First-principles data

DFT-HSE06 run on ordered Sn0.5Si0.5O2 (space group Pmn21, #31) finished: computed bandgap = 3.5 eV
DFT-PBE run on Cr2CoAl (space group F-43m), (110) surface, 8.1 Å film (remark: doubtful) finished: computed bandgap = 0.0 eV
HSE06@PBE run on δ-GaSe, two-dimensional crystal, thickness of 2 layers finished: computed bandgap = 2.4 eV [measured: GaSe (P63mc): band gap 2.3 eV (film, 3 layers, 77 K, scanning tunnelling spectroscopy)]
HSE06@PBE run on scheelite-type CaWO4 finished: computed bandgap = 5.8 eV
HSE06@PBE run on Al3PSb2 (space group Imm2, #44), (100) surface plane, 10.5 Å thick film finished: computed bandgap = 1.2 eV
HSE03 run on cubic Mo4GaS8 finished: computed bandgap = 0.0 eV
PBE0@PBE run on HfSSe (space group P3m1, #156), two-dimensional crystal, thickness of 3 layers (remark: doubtful: the k-mesh, or the interpolation on it, may be too coarse) finished: computed bandgap = 2.1 eV
GW (G0W0@PBE) run on ScInAlGaO6 (space group R3, #146) finished: computed bandgap = 4.7 eV
DFT-HSE06 run on rock-salt ScN (space group Fm-3m), (110) surface, 9.6 Å film finished: computed bandgap = 1.4 eV [measured: bulk ScN (Fm-3m): band gap 0.9 eV]
DFT-PBE run on Si2CGe (space group P3m1, #156), (11-20) surface plane, 3.4 Å thick film finished: computed bandgap = 0.6 eV
PW91 run on GeBi2Te4 (space group R-3m, #166), two-dimensional crystal, thickness of 2 layers finished: computed bandgap = 0.5 eV [measured: bulk GeBi2Te4 (R-3m): band gap 0.2 eV]
DFT-PBE run on Ga2NAs (space group P3m1, #156), (11-20) surface plane, 3.6 Å thick film finished: computed bandgap = 2.0 eV
HSE06+D3(BJ) run on ordered MgSe0.75Te0.25 (space group Cm, #8), (010) surface plane, 4.3 Å thick film finished: computed bandgap = 3.9 eV
DFT-PBE run on GeSnSi2O8 (space group Immm, #71) finished: computed bandgap = 2.1 eV
DFT-PBE run on Si2N2O (space group Cmc21), (010) surface, 5.5 Å film finished: computed bandgap = 2.6 eV
DFT-r2SCAN run on AlNbO4 (space group Pbcn, #60), (010) surface plane, 5.6 Å thick film finished: computed bandgap = 4.3 eV
SCAN run on IrPtCu (space group P3m1, #156) finished: computed bandgap = 0.0 eV
PBE+D3(BJ) run on Ga2AlAs3 (space group Imm2) finished: computed bandgap = 1.0 eV
HSE06@PBE run on In2PAs (space group P3m1), (11-20) surface, 4.2 Å film finished: computed bandgap = 2.5 eV
HSE06@PBE run on YCl3 (space group C2/m) finished: computed bandgap = 6.1 eV
DFT-HSE06 run on roquesite (CuInS2), (110) surface plane, 3.9 Å thick film finished: computed bandgap = 2.5 eV [measured: bulk CuInS2 (chalcopyrite, I-42d): band gap 1.55 eV (direct)]
DFT-PBE run on HfSiO4 (space group F-43m), (110) surface, 8.7 Å film finished: computed bandgap = 0.7 eV [measured: bulk HfSiO4 (amorphous): band gap 6.0 eV]
r²SCAN+D3(BJ) run on ordered In0.5Ga0.5As (space group P3m1, #156), (11-20) surface plane, 8.4 Å thick film finished: computed bandgap = 1.4 eV [measured: bulk In0.5Ga0.5As (alloy, F-43m): band gap 0.75 eV]
DFT-HSE06 run on Sn2SbBr (space group P-6m2, #187), (11-20) surface plane, 6.4 Å thick film finished: computed bandgap = 0.0 eV
HSE06@PBE run on ordered Cd0.5Zn0.5S (space group R3m, #160) finished: computed bandgap = 2.4 eV
DFT-PBEsol run on YAl2Ge2 (space group P-3m1, #164) finished: computed bandgap = 0.0 eV
DFT-PBE run on ordered Hf0.25Ti0.75 (space group Pmmm, #47), (110) surface plane, 7.3 Å thick film finished: computed bandgap = 0.0 eV
HSE06@PBE run on cubic TlI, (110) surface plane, 8.9 Å thick film finished: computed bandgap = 2.3 eV [measured: bulk TlI (Cmcm): band gap 2.87 eV (single crystal, 2 K, polarised reflectance)]
DFT-PBEsol run on Sc2O3 (space group C2/m, #12), (100) surface plane, 16.9 Å thick film finished: computed bandgap = 3.8 eV [measured: bulk Sc2O3 (Ia-3): band gap 6.3 eV]
DFT (LDA) run on ZrSiC2 (space group R3m, #160) finished: computed bandgap = 1.0 eV
DFT (LDA) run on GaAlO3 (space group R-3, #148), (0001) surface plane, 8.9 Å thick film finished: computed bandgap = 3.4 eV [measured: GaAlO3 (alloy, R-3c): band gap 6.45 eV (film, XPS energy-loss onset)]
HSE06@PBE run on BiSb3Se4Te2 (space group Pm, #6) finished: computed bandgap = 0.8 eV